Computed values

Within DFT (PBE), rhombohedral LaBi2FeO6 (space group R3) is found to have a magnetization M of 0.5 Bohr magnetons per atom.
alpha-PbO2 (-1% equibiaxial strain in (100)) was studied in PET-OMAD-S+D3(BJ) (machine-learned potential) (remark: without LO-TO splitting), where its highest phonon wavenumber at q = 0 (without LO–TO splitting) equals 604 cm⁻¹. In experiments on unstrained PbO2 (P42/mnm), the highest zone-centre phonon is 653 cm⁻¹ (Raman).
CoV2Se4 (space group C2/m) (+2% uniaxial strain along [100]) was studied in DFT (r2SCAN), where its cell volume per atom equals 17 A^3/atom.
NdInOS (space group P4/nmm) was studied in DFT (PBEsol), where its cell volume per atom equals 20 A^3/atom.
tetragonal PbAg2O2 (space group I4_1/amd) was studied in DFT (r2SCAN), where its lowest zone-center optical phonon frequency (negative if imaginary) equals -216.8 cm⁻¹.
Within DFT (PBE), monoclinic Na2MnSnTe4 (space group Cm) (strained +5.4% in shear between [010] and [100]) is found to have a mean nearest-neighbor separation of 2.923 Å, a shortest Te nearest-neighbour distance of 2.788 Å and a maximum first-shell bond length around tellurium of 3.576 Å.
trigonal Bi5SbSe2Te7 (space group P3m1) was studied in rVV10, where its K_0 equals 35 GPa.
Ag was studied in SCAN, where its elastic stiffness c44 equals 45.22 GPa. As measured, Ag (Fm-3m) has a C44 of 46.1 GPa (fcc, 298 K).
Within SevenNet-l3i5 (machine-learned potential), orthorhombic Ba2TiPbO6 (space group Amm2) is found to have a lowest zone-center optical phonon frequency (negative if imaginary) of 72.28 cm⁻¹.
tetragonal ZrNbN2 (space group P4/mmm) (-4.5% equibiaxial strain in (001)) was studied in PET-OMat-S (machine-learned potential), where its strain energy equals 104.7 meV atom⁻¹ and its mean in-plane stress (negative in compression) equals -36.60 GPa.
orthorhombic SnSi3 (space group Fmm2) was studied in PBE0 (remark: doubtful: the step to a band edge, which was taken from another method's bands, may not hold here), where its calculated smallest valence-to-conduction band gap at the same k-point equals 1.486 eV.
Within WC, tetragonal Zr2V2GeSi (space group P4mm) is found to have a calculated bandgap energy of 0.0 eV.